First-principles data

potassium metatitanate (K<sub>2</sub>TiO<sub>3</sub>) (Cmcm)
functional: DFT-HSE06
calculated energy gap: 5.28 eV

La<sub>2</sub>CCl (R-3m)
functional: DFT-r2SCAN
magnetic moment per atom: 0.00 μB per atom

K<sub>4</sub>ZnAs<sub>2</sub> (R-3m)
functional: DFT-HSE06
calculated energy gap: 1.43 eV

NaCl-type zirconium monoarsenide
functional: r²SCAN+rVV10
calculated density: 6.84 g cm⁻³
decomposition energy (negative if stable): 63 meV per atom
E<sub>coh</sub>: 5.81 eV per atom
density of states at the Fermi energy: 0.50 per eV per atom

Li<sub>3</sub>LaBi<sub>2</sub> (P-3m1)
functional: DFT-r2SCAN
cell volume per atom: 24.6 Å³/atom
experiment: volume 24.06 Å³/atom (200 K, diffraction)

KSc<sub>2</sub>F<sub>7</sub> (Cmmm)
functional: DFT-r2SCAN
magnetic moment per atom: 0.00 μB per atom

BaZnIn3 (I4mm)
functional: DFT-r2SCAN
bulk modulus B<sub>0</sub>: 44 GPa

BeTe (F-43m)
functional: DFT-r2SCAN
static ε<sub>r</sub>: 8.2